With HSE06+D3, we obtain for InAl3Sb4 (I-42m) a calculated smallest direct band-gap energy E_g,dir of 1.77 eV, a calculated E_gap with SO coupling of 1.37 eV, a mass density of 4.84 g/cm³ and a formation energy ΔE_cp relative to the most competing phases of 2 meV/atom.
With HSE06 hybrid DFT, we obtain for the bismuth ruthenium sulfide BiRuS (Pbca, #61) a calculated smallest direct band-gap energy E_g,dir of 1.14 eV and a calculated E_gap with SO coupling of 1.08 eV.
With HSE06 hybrid DFT, we obtain for tetragonal BiOBr (P4/nmm) a calculated smallest direct band-gap energy E_g,dir of 3.30 eV. In experiments on it, the smallest direct gap is 3.0 eV (293 K, optical absorption).
With HSE06 hybrid DFT, we obtain for the beryllium zirconium tantalum bromide BeZr4Ta2Br12 (P-1, #2) a calculated smallest direct band-gap energy E_g,dir of 1.05 eV.
Calculations on Cs2LiGaAs2 (Ibam) with HSE06+D3 yield a calculated smallest direct band-gap energy E_g,dir of 1.79 eV, a calculated E_gap with SO coupling of 1.63 eV, a mass density of 5.06 g/cm³ and a formation energy ΔE_cp relative to the most competing phases of -55 meV/atom.
Calculations on Cs1 Li1 Ni6 O12 Sb2 (C2/m, #12) with r2SCAN+U yield a calculated smallest direct band-gap energy E_g,dir of 2.70 eV.
Calculations on alpha-Al4SiC4 with HSE06 hybrid DFT yield a calculated smallest direct band-gap energy E_g,dir of 2.25 eV and a mass density of 3.04 g/cm³. When it is measured, the smallest direct gap is 3.2 eV (hexagonal wurtzite-type Al4SiC4, phase modulated spectroscopic ellipsometry) and the density is 3.03 g/cm³ (hexagonal).
Calculations on Cs4ZnSe4 (P21/m) with r2SCAN+rVV10 yield a calculated smallest direct band-gap energy E_g,dir of 2.08 eV.
Calculations on La1 O6 Th1 Ti1 Tl1 (P4/nmm, #129) with r2SCAN meta-GGA yield a calculated smallest direct band-gap energy E_g,dir of 2.41 eV.
Calculations on CuSi2O5 (C2/m) with r2SCAN+U+rVV10 yield a calculated smallest direct band-gap energy E_g,dir of 3.10 eV.
With HSE06 hybrid DFT, we obtain for the magnesium hafnium oxide Mg2Hf5O12 (P1, #1) a calculated smallest direct band-gap energy E_g,dir of 6.15 eV and a calculated E_gap with SO coupling of 6.10 eV.
With HSE06 hybrid DFT, we obtain for the lead titanium oxide PbTiO4 (Pca2_1, #29) a calculated smallest direct band-gap energy E_g,dir of 2.49 eV and a calculated E_gap with SO coupling of 2.51 eV.